Simulation summary

| Formula | Space group | System | Method | Remark | Result | experiment |
|---|---|---|---|---|---|---|
| TiWPtAl5 | Pmm2 | - | HSE06 | - | formation energy -0.5 eV/atom | - |
| Ta2Ru | P4/mmm | - | r2SCAN | - | a 3.195 Å; c-axis length 9.675 Å; mass per unit volume 15.57 g/cm^3; mean nearest-neighbour (NN) spacing 2.762 Å | - |
| Sc6Sn2SiTe3 | C2/m | - | AM05 | - | N(E) within ~0.4 eV of EF 0.342 states/eV per atom | - |
| Zn4SSe2Te | Pmm2 | sheared by +2.4% between the [100] and [010] axes | DD-PBE0 | - | theoretical band-gap energy 2.0 eV | - |
| Nb5Cr | Cmmm | - | OFR2 | - | N(E) within ~0.2 eV of EF 1.259 states/eV per atom | - |
| CsGaAsH | P3m1 | - | HSE06 | - | theoretical band-gap energy 1.7 eV | - |
| rock salt barium monoxide | - | pressurized to 0.5 GPa | r2SCAN | - | a 5.531 Å; mass per unit volume 6.020 g/cm^3; mean nearest-neighbour (NN) spacing 2.765 Å; minimum distance from O to its nearest neighbors 2.765 Å; distance from O to its farthest first-shell neighbor 2.765 Å; volume strain εV -0.633 % | BaO (fcc, Fm-3m) at ambient pressure: a = 5.5 Å; BaO (rock salt, Fm-3m) at ambient pressure: density = 5.992 g/cm³ (298 K, X-ray density) |
| AsSBr | P2_1/m | - | rVV10 | - | theoretical band-gap energy 1.1 eV | AsSBr (phase not stated): band gap = 2.5 eV (thermal gap from conductivity, conductivity versus temperature) |
| Al2SSe2 | Imm2 | - | r2SCAN | doubtful: two programs disagree under PBEsol | mean nearest-neighbour (NN) spacing 2.280 Å; b lattice parameter 11.40 Å | - |
| Hg2Be3S5 | R3m | - | HSEsol | - | effective mass of electrons 0.24 mₑ | - |
| AgCoZnGa | F-43m | - | PBEsol | - | formation energy 0.0 eV/atom | - |
| TiNb2B4 | Immm | - | PBEsol | - | N(E) within ~0.2 eV of EF 0.191 states/eV per atom; Hill-averaged shear modulus GH 228.3 GPa; Young's modulus E in the Hill approximation 536.1 GPa; isotropic Poisson ratio (VRH) 0.174; vL (polycrystal) 9.396 km s⁻¹; polycrystalline transverse sound velocity 5.903 km s⁻¹ | - |
| Ga2Al2P3Sb | Cm | - | PET-OMat-S (machine-learned potential) | - | volume per atom 23 Å3/atom | - |
| Ti8PbGe3 | Imm2 | pressurized to 5 GPa | r2SCAN | - | N(E) within ~0.4 eV of EF 0.696 states/eV per atom | - |
| CuGaI4 | I-4 | - | TPSSh | - | theoretical band-gap energy 2.5 eV | - |
| GeScSbSe | P3m1 | - | BEEF-vdW | - | volume per atom 33 Å3/atom | - |
| beta-cristobalite silicon dioxide | I-42d | (001)-plane biaxial strain: +0.8% | LDA | - | theoretical band-gap energy 5.7 eV | unstrained SiO2 (P3121): band gap = 8.6 eV (XPS valence edge plus core-level electron energy loss onset) |
| CuAg8 | I4/mmm | - | EAM (force field) | without LO-TO splitting | highest optical phonon frequency at Γ 162 cm^-1 | - |
| TaW2MoAs4 | Amm2 | - | r²SCAN+SOC | - | theoretical band-gap energy 0.0 eV | - |
| SnPbSi2O8 | C2/m | - | B1WC | - | theoretical Eg (direct) 2.538 eV | - |
| MgCd2HgS4 | I-42m | (001)-plane biaxial strain: +1% | B3LYP+SOC | - | theoretical band-gap energy 2.4 eV | - |
| chalcopyrite silver gallium ditelluride | - | - | TPSSh | - | theoretical band-gap energy 1.0 eV | band gap = 1.15 eV |
| Hf2PdAl3 | R-3m | - | MS1 | doubtful: it includes the strain energy of another functional's geometry | formation energy -0.7 eV/atom | - |
| Ta3Mo | Immm | - | HSE06 | doubtful: it includes the strain energy of another functional's geometry | formation energy -0.1 eV/atom | - |
| α-iron disilicide | - | -2% [001] uniaxial strain | r2SCAN | - | average transverse strain 0.478 % | - |
| Li2HfI6 | P-31m | - | r²SCAN+D3(BJ) | - | formation energy -1.5 eV/atom | - |
| cubic trihafnium tetranitride | I-43d | - | DD-r²SCANH | - | theoretical band-gap energy 2.0 eV | band gap = 1.8 eV (cubic Th3P4 type, nearly direct; spectroscopy combined with theory, soft X-ray spectroscopy) |
| W4SiC2P | P-6m2 | - | r2SCAN | - | volume per atom 13 Å3/atom | - |
| ScAuF4 | P4/mmm | - | DD-PBE0 | - | theoretical Eg (direct) 4.175 eV | - |
| VGaCo2 | P4/mmm | - | LDA | doubtful | volume per atom 11 Å3/atom | VGaCo2 (Fm-3m): volume = 12.08 Å³/atom (diffraction) |
| B2 TiCo | Pm-3m | +3% biaxial strain in the (110) plane, other dimensions held | PBEsol+DMFT | - | theoretical band-gap energy 0.0 eV | unstrained TiCo (Pm-3m): band gap = 0 eV (a metal, no gap) |
| ordered Mg0.75Cd0.25Te | P-4m2 | - | r2SCAN | - | volume per atom 34 Å3/atom | - |